Computed values

LDA (VWN) gives HfPt₂ (I4/mmm) a density of states within about 0.2 eV of the Fermi energy of 0.568 states/eV per atom and a Fermi-surface average of v_F of 4.181 10⁵ m/s.

HSE06 gives 2H-molybdenum ditelluride a calculated lowest direct bandgap of 1.415 eV. In the lab, it shows a smallest direct gap of 1.06 eV (roughly, as the A exciton's energy, at an unstated temperature, by spectroscopic ellipsometry, on exfoliated multilayer flakes).

r²SCAN gives ZnN₆ (C2) (+3% strain along [100], no Poisson relaxation) a lowest zone-centre optic mode frequency (negative when imaginary) of 56.59 cm^-1, an average high-frequency dielectric constant of 2.867 and an isotropically averaged refractive index n(λ → ∞) of 1.693.

MACE-MPA-0 (machine-learned potential) predicts that ZrNbVN3 (P6322) has a lowest zone-centre optic mode frequency (negative when imaginary) of 106.0 cm^-1.

r²SCAN predicts that Sb₂O₅ (antimony pentoxide) (Fdd2) ((001) plane strained biaxially by +1%) has a volume of 14.5 A^3/atom. When unstrained Sb2O5 (C2/c) is measured, the volume is 11.37 Å³/atom (diffraction).

r²SCAN predicts that BaGeF₆ (barium hexafluorogermanate) (R3̄) has a volume of 15.0 A^3/atom. In experiments on BaGeF6 (R-3m), the volume is 13.63 Å³/atom (diffraction).

SevenNet-0 (machine-learned potential) gives HfGeN₂O (I4mm) an E_form of -1.29 eV per atom.

GFN1-xTB (tight binding) predicts that SiGe (C2/m) has a volume of 23.1 A^3/atom.

PBEsol gives NaSbTi₂O₆ (C2/m) an E_form of -2.41 eV per atom.

r²SCAN-L gives GaSc₂Au (Fm3̄m) a volume of 19.3 A^3/atom.

r²SCAN predicts that Ru3As7P5 (P1) (+1% uniaxial strain along [010]) (remark: doubtful) has a static ε_r of 21.6.

PBEsol gives LN-type zinc metatitanate an E_form of -2.44 eV per atom. In experiments on ZnTiO3 (R-3), the formation enthalpy is -2.681 eV/atom (298 K).

r²SCAN predicts that Sr₂TaNO₃ (Cmcm) ((010) plane strained biaxially by -2.4%) has a volume of 14.3 A^3/atom.

MACE-MPA-0 (machine-learned potential) gives AlGaSbBi (I2₁2₁2₁) an E_form of -0.06 eV per atom.

PET-OMat-S (machine-learned potential) gives Na₄In₂PSb (Amm2) a volume of 26.3 A^3/atom.

r²SCAN predicts that Ti₂Pd₂GeSi (R3m) ((0001) plane strained biaxially by +1.2%) (remark: doubtful) has a static ε_r of 25.0.